| compound | symmetry | system | functional | remark | result | measured |
|---|---|---|---|---|---|---|
| Ba3BiAs4 | Immm | +2.25% strain along [001], no Poisson relaxation | optB88-vdW | doubtful | average DOS within approximately ±0.2 eV of the Fermi level 0.385 states/eV per atom | - |
| HfV2CrN4 | Cmmm | in the TiV2CrN4 lattice | DFT-PBEsol | doubtful | average DOS within approximately ±0.2 eV of the Fermi level 0.711 states/eV per atom; largest local magnetic moment (spin contribution) 1.498 Bohr magnetons | - |
| Ir5Zn3 | Cmmm | - | vdW-DF2 | - | average DOS within approximately ±0.2 eV of the Fermi level 1.159 states/eV per atom | - |
| V4PbC2As | P-6m2 | on the lattice of V4GaC2As | DFT (LDA) | - | average DOS within approximately ±0.2 eV of the Fermi level 0.612 states/eV per atom | - |
| Cu4GeSb3 | Pm-3m | - | DFT (LDA) | doubtful | average DOS within approximately ±0.2 eV of the Fermi level 0.451 states/eV per atom | - |
| HfTaSeTe3 | Pm | +2% biaxial strain in the (001) plane | r²SCAN+rVV10 | - | average DOS within approximately ±0.2 eV of the Fermi level 0.455 states/eV per atom; strain energy 7.194 meV per atom; mean in-plane stress (negative in compression) 2.006 GPa | - |
| V5Ru4Co | P4/mmm | - | BEEF-vdW | - | average DOS within approximately ±0.2 eV of the Fermi level 1.444 states/eV per atom; degree of spin polarisation around EF 25.46 %; largest local magnetic moment (spin contribution) 1.296 Bohr magnetons | - |
| Al2Ga2Se3Te3 | P2/m | - | r²SCAN+D3(BJ) | - | average DOS within approximately ±0.2 eV of the Fermi level 0.241 states/eV per atom | - |
| Y3GeC | Pm-3m | on the lattice of Y3SnC | TM | - | average DOS within approximately ±0.2 eV of the Fermi level 0.466 states/eV per atom | - |
| IrRu8 | I4/mmm | - | DFT-PBEsol | - | average DOS within approximately ±0.2 eV of the Fermi level 1.028 states/eV per atom | - |
| delta-tantalum nitride | - | - | DFT (LDA) | - | average DOS within approximately ±0.2 eV of the Fermi level 0.422 states/eV per atom; Fermi velocity averaged over the Fermi surface 9.546 10⁵ m/s | - |
| gallium | Pa-3 | - | DFT-PBEsol | doubtful | average DOS within approximately ±0.2 eV of the Fermi level 0.371 states/eV per atom | - |
| Rb2NbBr4I2 | I4/mmm | - | SOGGA | - | average DOS within approximately ±0.2 eV of the Fermi level 0.938 states/eV per atom | - |
| PdTaF6 | Fm-3m | pressure: 2 GPa | DFT-r2SCAN | doubtful: the average over energy may be far from the value at the Fermi level itself, and can even change the other way | average DOS within approximately ±0.2 eV of the Fermi level 1.035 states/eV per atom | - |
| CaIrAu | Imma | - | DFT-PBEsol | - | average DOS within approximately ±0.2 eV of the Fermi level 0.766 states/eV per atom | - |
| Sc2Rh4Ag2B | I4/mmm | on the lattice of Sc2Rh4Cu2B | DFT-HSE06 | - | average DOS within approximately ±0.2 eV of the Fermi level 0.187 states/eV per atom | - |
| Y3Rh2Pt | P4/mmm | in the Sc3Rh2Pt lattice | WC | doubtful | average DOS within approximately ±0.2 eV of the Fermi level 0.417 states/eV per atom | - |
| Ti2AlC MAX phase | - | +2% strain along [0001], no Poisson relaxation | DFT-r2SCAN | - | average DOS within approximately ±0.2 eV of the Fermi level 0.332 states/eV per atom; strain energy 4.934 meV per atom; σ_uniaxial (tensile > 0) 5.575 GPa | - |
| L10 iron platinum | P4/mmm | pressure: 4 GPa | WC | - | average DOS within approximately ±0.2 eV of the Fermi level 0.629 states/eV per atom; Fermi velocity averaged over the Fermi surface 5.082 10⁵ m/s; degree of spin polarisation around EF -33.60 %; largest local magnetic moment (spin contribution) 2.794 Bohr magnetons; E_MCA/V (easy axis positive) 17.43 MJ/m³; orbital part of the moment on the most strongly magnetic element 0.078 Bohr magnetons | FePt (L1_0, P4/mmm) at ambient pressure: magnetic anisotropy constant 7 MJ/m³ (uniaxial); FePt (P4/mmm): ordered moment 2.8 μB (for Fe, by neutron diffraction, on a bulk sample) |
| LaMnNP | P4/nmm | under biaxial strain of -1.5% in the (001) plane | DFT-HSE06 | - | average DOS within approximately ±0.2 eV of the Fermi level 0.089 states/eV per atom; degree of spin polarisation around EF 22.02 %; largest local magnetic moment (spin contribution) 2.138 Bohr magnetons | - |
| indium bismuthide | P4/mmm | pressure: 2 GPa | DFT (LDA) | - | average DOS within approximately ±0.2 eV of the Fermi level 0.573 states/eV per atom | - |
| Rh3ReAs4 | Pm | under biaxial strain of +1% in the (001) plane | DFT-PBEsol | - | average DOS within approximately ±0.2 eV of the Fermi level 0.569 states/eV per atom; strain energy 2.617 meV per atom; mean in-plane stress (negative in compression) 2.550 GPa | - |
| Pt7Pb | Fm-3m | under biaxial strain of -1% in the (110) plane | DFT-r2SCAN | doubtful: the average over energy may be far from the value at the Fermi level itself, and can even change the other way | average DOS within approximately ±0.2 eV of the Fermi level 1.091 states/eV per atom | - |
| Zr2Ni3Si4 | P-3m1 | - | DFT-PBEsol | doubtful: the average over energy may be far from the value at the Fermi level itself, and can even change the other way | average DOS within approximately ±0.2 eV of the Fermi level 0.441 states/eV per atom | - |
| Nb2MnFeIr2Al2 | P-4m2 | +1.5% biaxial strain in the (001) plane, other dimensions held | MS1 | - | average DOS within approximately ±0.2 eV of the Fermi level 0.191 states/eV per atom; degree of spin polarisation around EF 87.91 %; largest local magnetic moment (spin contribution) 1.401 Bohr magnetons; strain energy 9.912 meV per atom; mean in-plane stress (negative in compression) 7.486 GPa | - |
| Zr2NiGa | P4/mmm | - | DFT-r2SCAN | - | average DOS within approximately ±0.2 eV of the Fermi level 0.871 states/eV per atom; Fermi velocity averaged over the Fermi surface 3.020 10⁵ m/s | - |
| RuCo5Cu2 | P-6m2 | - | GAM | - | average DOS within approximately ±0.2 eV of the Fermi level 0.941 states/eV per atom; degree of spin polarisation around EF -54.86 %; largest local magnetic moment (spin contribution) 1.798 Bohr magnetons | - |
| Ca2LiGa3Al4 | P-4m2 | in the Ca2CuGa3Al4 lattice | DFT-r2SCAN | - | average DOS within approximately ±0.2 eV of the Fermi level 0.215 states/eV per atom; Voigt–Reuss–Hill shear modulus 46.04 GPa; VRH Young's modulus 112.7 GPa; stiffness matrix element C11 118.7 GPa; stiffness matrix element C12 41.70 GPa; stiffness matrix element C13 36.66 GPa | - |
| CuTiNS | R-3m | in the CuHfNS lattice | DFT-PBEsol | - | average DOS within approximately ±0.2 eV of the Fermi level 0.293 states/eV per atom | - |
| ordered Sn0.5Si0.5P | I-42d | in the ZnSiP2 lattice | DFT-r2SCAN | - | average DOS within approximately ±0.2 eV of the Fermi level 0.539 states/eV per atom | - |
| cubic Laves phase YCo2 | Fd-3m | +1.6% biaxial strain in the (111) plane | DFT-PBEsol | - | average DOS within approximately ±0.2 eV of the Fermi level 1.299 states/eV per atom; degree of spin polarisation around EF -50.71 %; largest local magnetic moment (spin contribution) 1.150 Bohr magnetons; strain energy 3.468 meV per atom; mean in-plane stress (negative in compression) 2.423 GPa | - |
| TaNbCr2Mo2 | Imm2 | - | WC | - | average DOS within approximately ±0.2 eV of the Fermi level 1.151 states/eV per atom | - |